Simulation summary

LiRhO<sub>2</sub> (Fd-3m) was studied in DFT-r2SCAN, where its E<sub>form</sub> equals -1.42 eV per atom.
KAgThCl<sub>6</sub> (P-3) (element: Ag, temperature: 600, vacancies: 0) was studied in PET-MAD corrected by r²SCAN+rVV10, by classical dynamics (remark: an upper limit), where its base-10 logarithm of the tracer self-diffusion coefficient of silver at 600 K with no defects introduced (value or upper bound) equals -5.67 log₁₀ of cm²/s and its log₁₀ of the MD-simulated 600 K Ag ionic conductivity σ (defect-free lattice, DFT-corrected machine-learning potential, may be an upper limit) equals -0.80 S/cm.
Within DFT-r2SCAN, Y<sub>4</sub>Ni<sub>2</sub>CdSn (I4/mcm) is found to have a density ρ of 6.04 g cm⁻³ and a cohesive energy of the solid of 4.29 eV per atom.
Si: the Si(001) surface with 2 P and 2 H added, structure 7e225c was studied in DFT-r2SCAN, where its E − E<sub>start</sub> equals 0.18 eV.
Within DFT-r2SCAN, Dy<sub>3</sub>Y<sub>2</sub>Pd<sub>2</sub>Pb (I4cm) (remark: 4f moments left out) is found to have a net magnetic moment μ of 0.00 μB/atom.
Within PBE hop and exchange barriers with kinetic Monte Carlo, Rh/Rh(100) at 700 K and 3 ML/s is found to have a share of atoms swapped into the seed layer of 0.0 %.
Within DFT-HSE06, dolomite-type BaTi(BO<sub>3</sub>)<sub>2</sub> (R-3) is found to have a theoretical minimum vertical gap between the valence and conduction bands of 4.23 eV.
Within DFT-PBE, ThRh3 (Pm-3m) is found to have an E<sub>form</sub> of -0.70 eV per atom. As measured, it has a formation enthalpy of -321.7 kJ/mol, or -0.8335 eV/atom (cubic, 298 K).
ZnBe<sub>2</sub>O<sub>3</sub> (Cmc2<sub>1</sub>) was studied in DFT-r2SCAN, where its net magnetic moment μ equals 0.00 μB/atom.
Within DFT-r2SCAN, BeGa<sub>2</sub>O<sub>4</sub> (Fd-3m) is found to have an E<sub>form</sub> of -2.24 eV per atom.
Ca<sub>2</sub>YPt (P2<sub>1</sub>/c) was studied in DFT-r2SCAN, where its E<sub>hull</sub> (compound itself excluded from the hull) equals 25 meV/atom and its DOS at E<sub>F</sub> equals 0.88 per eV per atom.
Within DFT-r2SCAN, Mg<sub>4</sub>PtO<sub>6</sub> (C2/m) is found to have a density ρ of 5.73 g cm⁻³, an E<sub>hull</sub> (compound itself excluded from the hull) of 49 meV/atom and a cohesive energy of the solid of 5.00 eV per atom.
Within G0W0 with the Bethe-Salpeter equation (from r²SCAN), Ba<sub>2</sub>OsH<sub>6</sub> (Fm-3m) (remark: estimated for the indirect exciton, with the direct one at 2.80 eV) is found to have a theoretical optical band gap (G0W0-BSE) of 2.53 eV.
TlInBr<sub>4</sub>Cl<sub>2</sub> (C2) was studied in r²SCAN+rVV10, where its density ρ equals 4.86 g cm⁻³, its E<sub>hull</sub> (compound itself excluded from the hull) equals 20 meV/atom and its cohesive energy of the solid equals 2.62 eV per atom.
4H-SiC:Al,Ge ([Al] = 10^20.4 cm⁻³, [Ge] = 10^19.8 cm⁻³, growth temperature 2200 °C, anion share 0.9) was studied in VASP (PBEsol), where its log₁₀ of the hole density in cm⁻³ equals 20.40 and its supersaturation expressed as a chemical potential difference equals -0.286 eV.
Cs2GeCl6 (Fm-3m) was studied in r²SCAN+rVV10, averaged at 300 K, where its mean hole effective mass m<sub>h</sub>* equals 2.72 m₀.
NbRh (Pmma) was studied in DFT-PBE, where its E<sub>form</sub> equals -0.42 eV per atom.
La<sub>3</sub>Ni<sub>4</sub>Si<sub>4</sub> (I4/mmm) was studied in DFT-r2SCAN, where its theoretical energy band gap equals 0.00 eV. In the lab, La3Ni4Si4 (Immm) shows a band gap of 0 eV (a metal, no gap).
YNi<sub>2</sub>As<sub>2</sub> (P4/nmm) was studied in DFT-r2SCAN, where its volume equals 15.9 A^3/atom.
Within DFT-r2SCAN, delafossite LaCuO<sub>2</sub> (R-3m) is found to have an elastic bulk modulus of 108 GPa, a shear modulus of elasticity of 27 GPa and a Young's modulus of elasticity of 75 GPa. Experimentally, it has a bulk modulus of 154 GPa (delafossite, powder, 298 K, 3rd-order Birch-Murnaghan fit, high-pressure XRD).
Li<sub>6</sub>Mg<sub>6</sub>Ge<sub>4</sub>Se<sub>13</sub> (I-43m) was studied in r²SCAN+rVV10, where its density ρ equals 3.51 g cm⁻³ and its cohesive energy of the solid equals 3.54 eV per atom.
Within DFT-r2SCAN, monoclinic Cu2ZrGeS4 (C2/m, #12) is found to have a density ρ of 4.50 g cm⁻³ and an E<sub>hull</sub> (compound itself excluded from the hull) of 82 meV/atom.
The (210) surface of PaIr<sub>3</sub>Be (Pm-3m) was studied in DFT-r2SCAN, where its specific surface energy equals 1.49 J/m².
Within r²SCAN+rVV10, Zr(HPO<sub>3</sub>)<sub>2</sub> (P-3) is found to have a volume of 12.3 A^3/atom. Measurements on Zr(HPO3)2 (P-3m1) find a volume of 12.89 Å³/atom (diffraction).
LaSi<sub>2</sub>P<sub>2</sub>N<sub>7</sub> (Pmn2<sub>1</sub>) was studied in DFT-r2SCAN, where its bulk elastic modulus equals 97 GPa.
Interstitial H in Ba(N3)2 (P21/m) was studied in the study of a defect (r²SCAN, against HSE06's band edges), where its defect formation enthalpy at mid-gap E<sub>F</sub> under the growth conditions most favourable to the defect equals 1.62 eV and its formation energy of H_i⁺ at the VBM equals -0.53 eV.
Within RPBE, the (001) surface of PrZrGe (I4/mmm) (remark: on (001), nearest to Ge and Pr) is found to have a RPBE activation energy for NH<sub>3</sub> dissociation from the gas phase of 0.49 eV, a DFT-RPBE NH<sub>3</sub> dissociation barrier relative to the adsorbed molecule of 1.00 eV and an E<sub>TS</sub> for NH<sub>3</sub> dissociation in RPBE of 0.49 eV.
10^18.3 cm⁻³ Al-doped 4H-SiC from growth at 1600 °C and anion share 1 was studied in HSE06 with charged-cell correction, where its acceptor energy level equals 0.213 eV.
Within r²SCAN+rVV10, with faces that a learned potential relaxed and DFT didn't, PdAuTe<sub>2</sub> (P4/mmm) (face: (0 0 1)) is found to have a formation energy of a 5 nm nanoparticle from MLIP-relaxed slabs (no DFT relaxation) of 0.021 eV per atom.
Within DFT-r2SCAN, ordered Sr<sub>0.25</sub>Ca<sub>0.75</sub>O (I4/mmm) is found to have a theoretical minimum vertical gap between the valence and conduction bands of 3.97 eV.
Within r²SCAN+rVV10, the (0001) surface of CePdBi (P6<sub>3</sub>/mmc) is found to have an E<sub>vac</sub> − E<sub>F</sub> of 2.26 eV.
Within r²SCAN+rVV10, B2 VRu (Pm-3m) (spin polarization neglected) is found to have an E<sub>form</sub> of -0.28 eV per atom.